First-principles data

HfSiSe [P4/nmm], -1% (100) biaxial strain | PBEsol | volume per atom 17 Å3/atom; vs observed: unstrained HfSiSe (P4/nmm): volume 18.27 Å³/atom (diffraction)
wurtzite GaAs [P6$_3$mc], +5.4% shear deformation between [0001] and [1$\bar{1}$00] | PBEsol | theoretical electronic band gap 0.3 eV; vs observed: unstrained GaAs (phase not stated): band gap 1.42 eV (crystalline material)
PdPbS$_4$ [P2/m], with the lattice vectors of PdSnS$_4$ | HSE06+D3(BJ) | theoretical electronic band gap 0.0 eV
FeCoPd4Pt10 [C2/m] | EAM (force field) | Voigt–Reuss–Hill shear modulus 35.19 GPa | Hill-averaged Young's modulus 100.6 GPa | isotropic Poisson ratio (VRH) 0.429 | aggregate compressional wave velocity V$_P$ 4.021 km/s | transverse sound velocity v$_t$ of the polycrystalline aggregate 1.415 km/s | Debye temperature Θ$_D$ from the average sound velocity 195.4 K
Rb$_2$GeClBr$_3$ [Immm] | WC | conduction-band effective mass 0.16 m_e
LaNi$_2$Ge [Cmcm], +0.8% (001) biaxial strain | r2SCAN | density of electronic states g(E) within roughly 0.2 eV on either side of the Fermi level 0.709 states/eV per atom | E$_{strained}$ − E$_{unstrained}$ 1.007 meV atom⁻¹ | average in-plane normal stress (+ tensile, − compressive) 1.166 GPa
LiCa$_2$AgCl$_6$ [R3], external pressure of 2 GPa | r2SCAN | volume per atom 23 Å3/atom
Ir$_7$In [Fm$\bar{3}$m] | SevenNet-0 (machine-learned potential) | frequency of the lowest Γ-point optical mode (negative values denote imaginary frequencies) 61.44 1/cm